* Ti2VO4 in C2221, double counting: following, bands: r2scan, kelvin: 600: r2SCAN+DMFT at 600 K, paramagnetic PM-phase electronic gap within DMFT 0.0 eV, largest long-time local moment (z component, paramagnetic DMFT) 2.85 μ_B, largest unscreened (instantaneous) local moment along one axis within DMFT 2.94 μ_B
* FeZrTaO₆ (iron zirconium tantalum oxide) in P4₂nm, no. 102, (110) surface: r2SCAN+U E_surf 0.95 J/m²
* AlCdSbTe in R3m, no. 160: HSE06 hybrid DFT magnetization M 0.00 Bohr magnetons per atom
* Ir₂B₃ (iridium boride) in P6₃/mmc, no. 194: r2SCAN meta-GGA volume 10.2 Å³ per atom
* intermetallic TiMnPt₂ in I4/mmm, no. 139: r2SCAN meta-GGA volume 15.0 Å³ per atom
* Fe3Co5 in Cmmm, (110) surface: r2SCAN meta-GGA E_surf 2.77 J/m²
* C₄H₁₂NBr in P4/nmm, no. 129: derived from diffusion Monte Carlo on cohesion (with LDA's fixed nodes) and from the RPA on formation and cohesion (on r2SCAN's orbitals) RPA underestimate of E_coh 0.23 eV atom⁻¹
* PbAl₂O₅ (lead aluminum oxide) in Cmcm, no. 63: r2SCAN meta-GGA magnetization M 0.00 Bohr magnetons per atom
* defect chalcopyrite zinc selenogallate: r2SCAN meta-GGA incompressibility 44 GPa; vs experiment: ZnGa2Se4 (defect stannite, I-42m): bulk modulus 47 GPa (powder, 300 K, high-pressure X-ray diffraction)
* trinickel silicide in P6₃/mmc, no. 194, (0001) surface, spin polarisation off: r2SCAN meta-GGA E_surf 2.00 J/m²
* ordered Ga₀.₅Al₀.₅N in P3m1, no. 156: AFQMC on cohesion (with the RPA's size correction) AFQMC cohesive energy 5.21 eV atom⁻¹, correlation share of E_coh 39.1 %
* K₂CuP (potassium copper phosphide) in Cmcm, no. 63, (100) surface: r2SCAN meta-GGA ionization potential 1.46 eV
* TaNiB₂ (tantalum nickel boride) in Pnma, no. 62: r2SCAN meta-GGA incompressibility 302 GPa
* intermetallic Sc₂Fe₃Ga₄ in Cmc2₁, no. 36: r2SCAN meta-GGA magnetization M 0.00 Bohr magnetons per atom
* Ti₃Ta₂C₄ (titanium tantalum carbide) in P3̄m1, no. 164: r2SCAN meta-GGA enthalpy of formation -0.91 eV atom⁻¹
* intermetallic PdIn₂ in Fm3̄m, no. 225: r2SCAN, harmonic lowest zone-centre optical mode frequency calculated with r2SCAN (negative if imaginary) 127 1/cm, highest optical phonon frequency at the Gamma point calculated with r2SCAN without LO/TO splitting 150 1/cm, lowest wavenumber of the cell-doubling phonons calculated with r2SCAN (negative if imaginary) 54 1/cm, frequency of the most unstable phonon mode from r2SCAN (negative, or 0 if all modes are stable) 0 1/cm, highest phonon frequency calculated with r2SCAN 171 1/cm, r2SCAN phonon frequency averaged over all modes 112 1/cm